Boltzmann equation in PET-MAD, on a structure that the potential relaxed and DFT didn't, with Na's mass set to 6.9 predicts that Al₂NaGeAs [P3m1] (temperature: 300, mass of: Na, mass: 6.9) has an orientationally averaged κph at T = 300 K from the BTE with a machine-learned force field and an artificial mass for one element of 5.55 W/mK, a lattice thermal conductivity along the most conductive direction at 300 K from the Boltzmann transport equation (machine-learned potential, atomic mass of one element changed) of 7.57 W/mK, a phonon thermal conductivity κph in the lowest-κ direction at 300 K, from the Boltzmann equation with an ML potential and a modified mass for one element of 1.50 W/mK, a MLIP-BTE phonon thermal conductivity anisotropy factor (highest/lowest direction) at 300 K with one element's atomic mass modified of 5.06, a mean lattice thermal conductivity κl at 300 K from Boltzmann transport using an ML potential, with all elements monoisotopic and one assigned a different mass of 5.66 W/mK and a mean relative phonon linewidth at 300 K (BTE, machine-learning potential, one element's mass changed) of 2.45 %.
r2SCAN, Reuss's bound at 300 K predicts that ScAlO₃ (scandium aluminate) [Pbcn] has a BR (300 K, r2SCAN) of 144.9 GPa. Experiment gives ScAlO3 (orthorhombic perovskite, Pnma) a bulk modulus of 232 GPa (298 K).
r2SCAN meta-GGA predicts that ordered Sn₀.₇₅Ge₀.₂₅O₂ [Immm] has a D_calc of 6.75 g/cm^3, an energy relative to the most stable decomposition products of 34 meV atom⁻¹ and a cohesive energy of 4.81 eV per atom.
r2SCAN+rVV10 predicts that ordered Ga₀.₂Al₀.₈P [Cmc2₁] has a bulk elastic modulus of 91 GPa.
r2SCAN+rVV10 gives RhAsSe [P2₁3] a modulus of elasticity in shear of 94 GPa and a Young's modulus of elasticity of 234 GPa.
r2SCAN+rVV10 gives TaAuCu₂Te₄ [P4̄2m] a bulk elastic modulus of 37 GPa.
HSEsol predicts that Re3Si4Te3 [Im-3m] (remark: without LO-TO splitting) has an ω_max(Γ) of 391 cm⁻¹.
Boltzmann equation in PET-MAD, on a structure that the potential relaxed and DFT didn't predicts that SnGa₂HgP₄ [I4̄2m] (temperature: 300, grain: 50) has an orientationally averaged lattice thermal conductivity κ_lat with grain-boundary scattering (d = 50 nm, T = 300 K, ML potential, BTE) of 3.61 W/mK.
r2SCAN meta-GGA gives BeSm₆I₁₂ [R3̄] an enthalpy of formation of -1.4 eV per atom.
r2SCAN meta-GGA predicts that Gd₂O₃ (gadolinium oxide) [C2/m] has a D_calc of 8.33 g/cm^3, an energy relative to the most stable decomposition products of 26 meV atom⁻¹ and a cohesive energy of 7.01 eV per atom. Measurements on Gd2O3 (cubic D5_3, Ia-3) find a density of 7.407 g/cm³.
r2SCAN meta-GGA gives BeSi2O5 [Ccc2] an enthalpy of formation of -3.0 eV per atom.
r2SCANh predicts that Ta₃Y₇O₁₈ [P1̄] has a net magnetization of 0.0 μ_B/atom.
r2SCAN, for the best-conducting or the mean polarisation predicts that AlCa [Cmcm] (remark: above a zero of ε1 at 4.30 eV that is too damped to count) has an Epl of the lowest plasmon mode (best-conducting or average polarization) of 11.80 eV.
r2SCAN+rVV10 predicts that the (021) surface of Ir3Ge2Te [Pnma] has a surface formation energy of 1.4 J/m2.
r2SCAN+U predicts that Ni3O4 [Cmmm] has a D_calc of 5.75 g/cm^3.
Boltzmann equation in PET-MAD, on a structure that the potential relaxed and DFT didn't gives Ni₂Ag₃NaO₆ [R3̄c] (temperature: 300) an average lattice thermal conductivity at 300 K from the Boltzmann transport equation with a machine-learned potential of 10.52 W/mK, a BTE-calculated κ_latt in the direction of easiest heat flow at 300 K (ML interatomic potential) of 13.42 W/mK, a κL along the lowest-κ direction at 300 K (MLIP, BTE) of 9.07 W/mK, a κL anisotropy (max/min) at 300 K from the phonon BTE with an ML potential of 1.48, an orientation-averaged phonon thermal conductivity at 300 K excluding phonon-isotope scattering (BTE with MLIP force constants) of 11.08 W/mK and a MLIP-BTE average phonon linewidth normalized by frequency at 300 K of 1.20 %.
r2SCAN meta-GGA predicts that the (071) facet of Ni₄Co₃LiSi₁₄ [Immm] (non-spin-polarized) has a surface formation energy of 1.3 J/m2.
r2SCAN meta-GGA predicts that the (131) facet of Ti₂LiN₃ [C2/m] has a surface formation energy of 1.1 J/m2.
HSE06 hybrid DFT gives Hg₃Ba₃Sb₄ [I4̄3d] a theoretical minimum direct band gap of 0.46 eV.
r2SCANh gives Bi₂O₃ (bismuth oxide) [R3̄c] a cell volume per atom of 16 Å^3/atom. Experiment gives Bi2O3 (P-421c) a volume of 16.91 Å³/atom (diffraction).
r2SCAN meta-GGA gives the (310) facet of Nb₂B [P4₂/mnm] a vacuum work function of 4.0 eV.
r2SCAN meta-GGA gives the (0001) facet of Ru₂SrO₆ [P3̄1m] an ionization potential of 3.5 eV.
r2SCAN meta-GGA predicts that ordered ZnSb₁.₅As₀.₅ [P4₁] has a net magnetization of 0.0 μ_B/atom.
DFT (PBEsol) gives tistarite (titanium(III) oxide) a modulus of elasticity in shear of 89 GPa and a Young's modulus of elasticity of 237 GPa. In the lab, it shows a shear modulus of 94.51 GPa (α-Al2O3 type, 296 K, Hill average of single-crystal constants, ultrasonic pulse).